First-principles data

Task: estimate the DFT-HSE06 result for Hf replacing Lu in M'-lutetium orthotantalate (1/4 substitution).
Answer: calculated largest eigenvalue gap in the neighborhood of the Fermi level 4.084 eV, calculated highest occupied to lowest unoccupied eigenvalue gap 1.138 eV, total spin moment ms of the cell 1 μB and maximum atom-resolved spin moment 0.702 μB

Task: estimate the DFT-HSE06 result for Ta replacing vanadium in a sheet of HfZrVS6 (1/4 substitution).
Answer: calculated largest eigenvalue gap in the neighborhood of the Fermi level 0.928 eV, calculated highest occupied to lowest unoccupied eigenvalue gap 0.928 eV, total spin moment ms of the cell 4 μB and maximum atom-resolved spin moment 1.716 μB

Q: What does DD-r2SCANH give for P substituting for O (5-fold site) in Li3TaO4 (space group P2/c) (1 in 16) (remark: doubtful: the run may have ended in a false, metastable or unconverged electronic or spin state)?
A: The calculated largest eigenvalue gap in the neighborhood of the Fermi level is 2.041 eV, the calculated highest occupied to lowest unoccupied eigenvalue gap is 0.000 eV, the total spin moment ms of the cell is 0.500 μB and the maximum atom-resolved spin moment is 0.184 μB.
When undoped Li3TaO4 (alloy, Fm-3m) is measured, the band gap is 4.65 eV.

Task: estimate the DFT-HSE06 result for Sc substituting for Mo (site 4 of 5) in a sheet of Mo5Se8Te2 (20% Sc).
Answer: calculated largest eigenvalue gap in the neighborhood of the Fermi level 0.355 eV and calculated highest occupied to lowest unoccupied eigenvalue gap 0.000 eV

Task: estimate the GW (G0W0@r2SCAN) result for a neutral missing Te atom in Pb3Se2Te (space group P2/m) (simulation box of 24 atoms).
Answer: calculated largest eigenvalue gap in the neighborhood of the Fermi level 0.280 eV and calculated highest occupied to lowest unoccupied eigenvalue gap 0.208 eV

Q: What does PBEsol0 give for P substituting for O (3-fold site) in Y2ScAlO6 (space group C2/m) (1 in 36) (remark: doubtful)?
A: The calculated largest eigenvalue gap in the neighborhood of the Fermi level is 2.399 eV.

Q: What does DD-RSH-CAM give for Fe substituting for Al in chalcopyrite CuAlS2 (space group I-42d) (1 in 8) (remark: doubtful)?
A: The calculated largest eigenvalue gap in the neighborhood of the Fermi level is 2.741 eV.
Experiment gives undoped CuAlS2 (chalcopyrite, I-42d) a band gap of 3.49 eV (direct).

Q: What does DFT-HSE06 give for Sn replacing B in wurtzite boron monophosphide (space group P63mc) (with 4.17% tin)?
A: The calculated largest eigenvalue gap in the neighborhood of the Fermi level is 1.440 eV and the calculated highest occupied to lowest unoccupied eigenvalue gap is 0.000 eV.
In the lab, undoped BP (F-43m) shows a band gap of 2.2 eV (powder, optical spectroscopy).

Q: What does DFT-HSE06 give for PbCd3S3Se (space group Cm)?
A: The calculated largest eigenvalue gap in the neighborhood of the Fermi level is 1.327 eV and the calculated highest occupied to lowest unoccupied eigenvalue gap is 1.327 eV.

Q: What does DFT-r2SCAN give for rock-salt PbTe (space group Fm-3m)?
A: The calculated largest eigenvalue gap in the neighborhood of the Fermi level is 1.094 eV and the calculated highest occupied to lowest unoccupied eigenvalue gap is 1.094 eV.
Measurements on it find a band gap of 0.19 eV (rock salt, 4 K, earlier experiment).

Q: What does MN15 give for S replacing O in CuBiO2 (space group Immm) (1/16 substitution)?
A: The calculated largest eigenvalue gap in the neighborhood of the Fermi level is 3.421 eV and the calculated highest occupied to lowest unoccupied eigenvalue gap is 3.421 eV.

Task: estimate the DD-r2SCANH result for a neutral missing Zr atom in Zr2TiGeO8 (space group C222) (simulation box of 48 atoms) (remark: doubtful).
Answer: calculated largest eigenvalue gap in the neighborhood of the Fermi level 2.269 eV

Q: What does r2SCAN+D3(BJ)-ATM give for a neutral Cl interstitial in VH4O2Cl2 (space group C2/m) (45-atom cell) (remark: not the ground state)?
A: The calculated largest eigenvalue gap in the neighborhood of the Fermi level is 1.978 eV and the calculated highest occupied to lowest unoccupied eigenvalue gap is 0.000 eV.

Task: estimate the SOGGA result for a neutral Pb-on-Zr antisite defect in lead zirconium oxide (PbZrO3) (space group Imma) (simulation box of 30 atoms).
Answer: calculated largest eigenvalue gap in the neighborhood of the Fermi level 2.014 eV and calculated highest occupied to lowest unoccupied eigenvalue gap 2.014 eV

Task: estimate the GAM result for CdZn2Te3 (space group C2221).
Answer: calculated largest eigenvalue gap in the neighborhood of the Fermi level 1.137 eV and calculated highest occupied to lowest unoccupied eigenvalue gap 1.137 eV

Task: estimate the DFT-PBEsol result for a neutral Se vacancy in Cd5Se4Te (space group I-4) (30-atom cell).
Answer: calculated largest eigenvalue gap in the neighborhood of the Fermi level 1.163 eV and calculated highest occupied to lowest unoccupied eigenvalue gap 1.163 eV
In the lab, CdSe0.8Te0.2 (alloy, P63mc) shows a band gap of 1.56 eV (film, optical absorption).